Formula & Space group & System & measured & Theory & Remark & Result \\
\hline
Ti5VC3 & Cmmm & - & - & LDA & - & electronic DOS in a window of about ±0.4 eV centered on the Fermi energy 0.676 states/eV per atom \\
monoclinic HfSn$_{2}$S$_{4}$Se$_{2}$ & C2/m & sheet, 1 layer & - & r²SCAN+D3(BJ) & - & CBM depth below vacuum 5.50 eV \\
monoclinic Hg$_{3}$Zn$_{3}$S$_{4}$Se$_{2}$ & Cm & neutral Se-site vacancy (next to 4 Hg), 36-atom cell, from the pure elements & - & r2SCAN & doubtful: it includes the strain energy of another functional's geometry & formation enthalpy 0.63 eV \\
YB4 & P4/mbm & V substituting for Y, 1 in 8 & - & HSE06 & - & energy of substitution 3.45 eV \\
D019 WIr$_{3}$ & - & Ir-site Co, 1 in 18 & - & r2SCAN & - & lattice constant a 5.488 Å; lattice parameter c 4.384 Å; average bond length at the dopant site (12 nearest neighbors) 2.699 Å; lattice volume change on a per-atom basis -1.007 % \\
cubic CsVN$_{2}$ & Fd$\bar{3}$m & - & - & DSH & - & calculated widest gap in the density of states around E$_{F}$ 1.304 eV; calculated electronic gap between occupied and empty levels 1.304 eV \\
rock-salt NbC & Fm$\bar{3}$m & Nb-site Sc, 1 in 16 & - & LDA & - & electronic DOS in a window of about ±0.4 eV centered on the Fermi energy 0.365 states/eV per atom \\
cubic MgSc$_{2}$Ir & Fm$\bar{3}$m & (110) surface, 7.0 Å film & - & HSE06 & - & calculated E$_{g}$ 0.00 eV \\
ilmenite-type SnTiO3 & R-3 & sheet, 1 layer & bulk SnTiO3 (R-3): band gap 1.82 eV (powder, diffuse reflectance) & GW (G0W0@PBEsol) & - & calculated E$_{g}$ 4.63 eV \\
tetragonal VW$_{3}$Cr$_{4}$ & P4/mmm & (110) surface, 4.2 Å film & - & r²SCAN+rVV10 & - & electronic DOS in a window of about ±0.2 eV centered on the Fermi energy 1.362 states/eV per atom \\
cubic RuPd$_{7}$ & Fm$\bar{3}$m & Ru-site Mn, 1 in 4 & - & PBEsol & - & electronic DOS in a window of about ±0.4 eV centered on the Fermi energy 1.531 states/eV per atom; spin polarization near the Fermi level -0.87 %; largest local spin magnetic moment μ$_{spin}$ 3.912 μ_B \\
monoclinic Ba$_{2}$BiSbO$_{6}$ & - & (010) surface, 6.0 Å film & - & BEEF-vdW & doubtful: it includes the strain energy of another functional's geometry & surface energy per unit area 0.77 J/m^2 \\
HfVF6 & Fm-3m & Cr substituting for V, 1 in 4 & - & r2SCAN & - & energy of substitution 1.55 eV \\
monoclinic ordered W$_{0.5}$Mo$_{0.5}$S$_{0.5}$Se$_{1.5}$ & P2$_{1}$/m & sheet, 2 layers & - & rVV10 & - & harmonic average of the effective mass of holes over crystal directions 1.044 m₀ \\
cubic Cr$_{7}$Ge & Im$\bar{3}$m & far pair & - & PBEsol+DMFT & - & largest lasting magnetic moment of any d shell in the paramagnetic regime 0.516 μ_B; largest instantaneous d-shell magnetic moment 2.028 μ_B \\
orthorhombic La$_{3}$ScO$_{6}$ & Amm2 & neutral La-site vacancy (site 2 of 2), 30-atom cell & - & AM05 & doubtful & net spin magnetization integrated over the cell 3 μ_B \\
hexagonal Cu$_{3}$Sn & P6$_{3}$/mmc & Cu-site Mn, 16.7% Mn & - & r2SCAN & - & lattice constant a 5.595 Å; lattice parameter c 4.304 Å; average bond length at the dopant site (12 nearest neighbors) 2.738 Å; lattice volume change on a per-atom basis 3.619 % \\
PdCuZnAl & P4mm & Ga substituting for Zn, 1 in 8 & - & HSE06 & - & energy of substitution -0.04 eV \\
triclinic Y$_{3}$TaO$_{7}$ & P$\bar{1}$ & O-site P (site 1 of 7), 1 in 28 & - & HSE06 & - & energy of substitution 6.60 eV \\
Sc5NO5 & C2/m & (100) surface, 14.0 Å film & - & HSE06 & - & workfunction 2.50 eV \\
orthorhombic PbO$_{2}$ & Pnma & - & PbO2 (β, tetragonal, P42/mnm): formation enthalpy -276.6 kJ/mol (298 K) & BEEF-vdW & doubtful: it includes the strain energy of another functional's geometry & ΔH$_{f}$ -0.79 eV per atom \\
TaNb2Al & P4/mmm & - & - & rev-vdW-DF2 & - & calculated E$_{g}$ 0.00 eV \\
stannite Cu2ZnGeSe4 & I-42m & - & a = 5.622, c = 11.06 Å (stannite, 300 K) & r2SCAN & - & lattice constant a 5.584 Å; lattice parameter c 11.18 Å \\
tetragonal BaMg$_{2}$AgZn & I4mm & (100) surface, 9.1 Å film & - & optB86b-vdW & doubtful: it includes the strain energy of another functional's geometry & surface energy per unit area 0.75 J/m^2 \\
hexagonal In$_{2}$Se & P6$_{3}$/mmc & In-site Cd, 1 in 16 & - & HSE06 & - & energy of substitution -0.18 eV \\
rhombohedral Fe$_{2}$O$_{3}$ & R$\bar{3}$c & Fe-site Ti, 1 in 16 & - & PBEsol & - & spin polarization near the Fermi level -74.61 %; net spin magnetization integrated over the cell 14 μ_B; largest local spin magnetic moment μ$_{spin}$ 0.972 μ_B \\
tetragonal Mg$_{2}$AgGaSe$_{4}$ & I$\bar{4}$2m & - & - & PET-OMat-S (machine-learned potential) & - & elastic stiffness coefficient c$_{44}$ 22.28 GPa; Poisson's ratio from the Hill-averaged bulk and shear moduli 0.350; polycrystalline longitudinal sound velocity 3.966 km s⁻¹; shear sound speed (polycrystalline) 1.907 km s⁻¹; Debye temperature derived from elastic moduli 214.5 K \\
rhombohedral CoSe & R$\bar{3}$m & sheet, 1 layer & - & r2SCAN & - & electronic DOS in a window of about ±0.2 eV centered on the Fermi energy 0.810 states/eV per atom \\
hexagonal Hf$_{4}$BiAsP$_{2}$ & P$\bar{6}$m2 & Hf-site Ta (3-fold site), 1 in 16 & - & r2SCAN & - & lattice constant a 3.764 Å; lattice parameter c 12.93 Å; average bond length at the dopant site (3 nearest neighbors) 2.479 Å; lattice volume change on a per-atom basis -0.629 % \\
triclinic NbSeSI$_{2}$ & P$\bar{1}$ & sheet, 2 layers & - & r²SCAN+D3(BJ) & - & valence band maximum below the vacuum level 5.42 eV \\
tetragonal PdAsO$_{4}$ & I4$_{1}$md & (110) surface, 6.9 Å film & - & SevenNet-0 (machine-learned potential) & - & surface energy per unit area 0.33 J/m^2 \\
Sr$_{6}$Sb$_{3}$O$_{2}$ & - & (101) film, about 15 Å thick (on the ordered crystal's own axes) & - & HSEsol & - & calculated E$_{g}$ 0.00 eV \\